CrTaC2 in P4/mmm was studied in revPBE, where its electronic density of states near the Fermi level (within about 0.2 eV) equals 0.407 states/eV per atom, its average Fermi velocity equals 3.783 10⁵ m/s, its spin polarization ratio near the Fermi energy equals 41.78 % and its largest atomic spin magnetic moment equals 2.398 Bohr magnetons.
Within r2SCAN meta-GGA, ordered Sn$_{0.5}$Ge$_{0.5}$C$_{7}$ in No. 115 is found to have a V/N of 7.7 A^3/atom.
NbMn$_{2}$TiO$_{8}$ in No. 65 was studied in PET-OMat-S (machine-learned potential) (remark: not the ground state), where its V/N equals 11.0 A^3/atom.
Within WC, zinc-blende AlP in No. 216 is found to have a computed minimum vertical band gap of 3.106 eV. Measurements on it find a smallest direct gap of 3.6 eV (298 K, at zone centre).
Ni$_{2}$Pt$_{2}$GeSi$_{3}$ in No. 6 was studied in MACE-MPA-0 (machine-learned potential), where its V/N equals 14.2 A^3/atom.
Rb2BrI in P4/mmm (on the lattice of Cs2BrI) was studied in GGA-PBEsol, where its computed band-gap energy equals 3.68 eV.
Within GGA-PBE, L10 NiFe in P4/mmm (-0.75% uniaxial strain along [001]) is found to have a computed band-gap energy of 0.00 eV.
Within GGA-PBEsol, In$_{2}$NiCo$_{3}$ in No. 38 is found to have a V/N of 13.4 A^3/atom.
cubic TiSrO$_{3}$ (ε_[111] = -1.6%, uniaxial) was studied in GGA-PBEsol, where its V/N equals 11.7 A^3/atom. As measured, unstrained TiSrO3 (Pm-3m) has a volume of 11.85 Å³/atom (diffraction).
NbTlCs$_{4}$Br$_{12}$ in No. 166 was studied in SevenNet-l3i5 (machine-learned potential), where its elastic tensor component C$_{44}$ equals 3.01 GPa, its Hill-averaged Poisson ratio equals 0.308, its longitudinal sound velocity v$_{l}$ (polycrystalline) equals 1.692 km s⁻¹, its isotropic aggregate V$_{S}$ equals 0.891 km s⁻¹ and its Debye temperature from elastic constants equals 85.88 K.
Within PET-MAD-S 1.6 (machine-learned potential), HfSi$_{4}$C$_{5}$ in No. 160 is found to have a lowest optical phonon frequency at Γ (imaginary shown as negative) of 54.43 cm-1.
Within GGA-PBEsol, Al$_{4}$Ir$_{2}$Ru$_{2}$Mo in No. 156 (ε_[0001] = +3%, uniaxial) is found to have an electronic density of states near the Fermi level (within about 0.2 eV) of 0.688 states/eV per atom, a ΔE vs. the undeformed cell of 4.183 meV atom⁻¹ and an axial stress under uniaxial loading (tensile positive) of 2.920 GPa.
Co$_{6}$WTi in No. 123 ((001) plane strained biaxially by +1.5%) was studied in EAM (force field), where its ΔE vs. the undeformed cell equals 0.273 meV atom⁻¹ and its direction-averaged in-plane stress σ$_{ip}$ (positive for tension) equals 0.053 GPa.
β-InSe ((0001) plane strained biaxially by +0.5%) was studied in HSE06@PBE, where its computed minimum vertical band gap equals 0.893 eV. In the lab, unstrained InSe (P63/mmc) shows a band gap of 1.28 eV.
GaSb-I ((001) plane strained biaxially by -2%) was studied in DFT-LDA (remark: doubtful: the gap is so narrow that the bands may be crossed or inverted), where its computed minimum vertical band gap equals 0.126 eV. Measurements on unstrained GaSb (cubic, F-43m) find a band gap of 0.72 eV (300 K).
Within RPBE, fluorite-type NiSi$_{2}$ (under 1.5 GPa) is found to have a computed band-gap energy of 0.00 eV.